Task: estimate the AM05 result for trigonal MgZn2S2Te in P3m1.
Answer: volume 23 Å³ per atom

Q: What does DD-r2SCANH give for monoclinic TlGaSSe in C2/m (-3% uniaxial strain along [100])?
A: The calculated smallest direct gap is 1.568 eV.

Task: estimate the AM05 result for Cs2ZrSe3 in Cmcm.
Answer: calculated band gap 1.4 eV

Q: What does HISS+SOC give for rhombohedral CdGa4Bi4Te in R3m (remark: doubtful: the gap is so narrow that the bands may be crossed or inverted)?
A: The calculated band gap is 0.1 eV.

Q: What does PET-OMat-S (machine-learned potential) give for trigonal Ga2BP3 in P3m1 (-1.5% biaxial strain in the (0001) plane)?
A: The mean lattice thermal conductivity at 300 K is 30.90 W/(m K), the lattice thermal conductivity across the c axis at 300 K is 31.20 W/(m K), the lattice thermal conductivity along the c axis at 300 K is 30.28 W/(m K) and the mean lattice thermal conductivity at 300 K with a single isotope of each element is 32.48 W/(m K).

Task: estimate the optB88-vdW result for rhombohedral ordered Cd0.25Hg0.75Te in R3m.
Answer: volume 37 Å³ per atom

Task: estimate the PET-OMat-S (machine-learned potential) result for L21 TaCo2Ga (-2.4% biaxial strain in the (001) plane).
Answer: volume 13 Å³ per atom
When unstrained TaCo2Ga (Fm-3m) is measured, the volume is 12.99 Å³/atom (diffraction).

Q: What does r2SCAN give for monoclinic ordered Mg0.75Cd0.25O in C2/m (on the lattice of Mg3ZnO4)?
A: The calculated smallest direct gap is 4.051 eV.